Ta3N5 in Imm2
functional: DFT-LDA
volume: 11.2 Å³/atom
experiment: Ta3N5 (Cmcm): volume 12.73 Å³/atom (diffraction)

GeC3O8 in C2, No. 5, under uniaxial strain of +3% in the [100] direction, other dimensions fixed
functional: HSEsol
calculated band gap: 6.37 eV

Nd5Mn14B10 in Fmmm, No. 69
functional: DFT (PBE)
formation energy: -0.23 eV/atom

GeSi2 in Imm2
functional: DFT-LDA
lowest optical phonon at the zone centre (negative if imaginary): 105.5 cm⁻¹